Calculated properties

Calculations on ThSn (space group Fm3̄m) with GGA-PBE yield a calculated E_g of 0.00 eV.
Calculations on spinel magnesium scandium selenide (space group Fd3̄m) with HSE yield a calculated E_g of 2.03 eV. Experimentally, it has a band gap of 2.3 eV (powder, optical absorption).
With a hybrid's calculation of manganese's light (HSE06 ΔSCF on r2SCAN+U's structure, scaled to measurement), we obtain for SrCaZnF₆ (space group Cmcm) an emission energy E_em of Mn²⁺ of 2.16 eV.
With VASP (PBEsol), we obtain for WS₂ grown in a hydrogen ambient (10^−3.5 bar, 1100 °C, anion share 0.3) with Ta at a doping level of 10^20.4 cm⁻³ and given a post-growth anneal at 425 °C (remark: hydrogen from H2 or its compound with the anion, whichever gives it the lower chemical potential; an upper limit) a log10 of the compensating charge concentration in cm⁻³ of 12.
Calculations on zinc thioaluminate (ZnAl₂S₄) (space group Fd3̄m) with HSE yield a calculated minimum direct band gap of 3.46 eV.
Calculations on LuThAsTe2 (space group Cmcm) with r²SCAN yield a mass per unit volume of 8.17 g/cm³, a crystal binding energy relative to isolated atoms of 5.01 eV/atom and a total density of states (TDOS) at E_F of 0.025 per eV per atom.
With r2SCAN+rVV10, we obtain for TiNbS₄ (space group C2/m) a ΔH_f of -1.35 eV/atom.
Calculations on TaWMo(1 1 3) (space group Fmm2) with r2SCAN+rVV10 yield a surface energy per unit area of 3.45 J/m^2.
With r²SCAN, we obtain for IrPbSn (space group F4̄3m) a mass per unit volume of 12.50 g/cm³, a crystal binding energy relative to isolated atoms of 4.47 eV/atom and a total density of states (TDOS) at E_F of 0.419 per eV per atom.
Calculations on KPt₂Ga (space group P3̄m1) with r²SCAN yield a ΔH_f of -0.32 eV/atom.
Calculations on ZnTe doped to 10^17.9 cm⁻³ with arsenic and grown at 700 °C with the anion chemical potential a fraction 0.5 of the way from the anion-poor to the anion-rich limit with VASP (PBEsol with hybrid band edges) yield a log10 of the hole concentration in cm⁻³ of 17.76, an acceptor binding energy of 0.0495 eV, a log10 of the compensating charge concentration in cm⁻³ of 14.1 and a dopant supersaturation of -0.216 eV.
Calculations on RbPt₂(1 0 0) (space group Fd3̄m) with GGA-PBE yield a WF of 3.05 eV.
Calculations on ordered Sn₀.₅Ge₀.₅O (space group Pc) with vdW-DF3-opt2 yield a total magnetic moment per atom of 0.00 Bohr magnetons per atom.
With r2SCAN+rVV10, we obtain for Cs₆Pb₂O₅ (space group C2/m) a mass per unit volume of 5.72 g/cm³, a signed distance to the hull of all other phases (positive above) of 34 meV atom⁻¹ and a crystal binding energy relative to isolated atoms of 3.30 eV/atom.
Calculations on the (101̄0) facet of magnesia (MgO) (space group P6₃/mmc) with r²SCAN yield a surface energy per unit area of 1.55 J/m^2. Experiment gives MgO (Fm-3m) a mean surface energy of 1.04 J/m² (total surface energy, extrapolated to 0 K, heat of solution).
Calculations on SiO₂ chabazite containing 1 –S– linkages with r2SCAN-D4 yield a bulk modulus B of 40.6 GPa and a H₂O binding energy (BE) of 39.6 kJ/mol.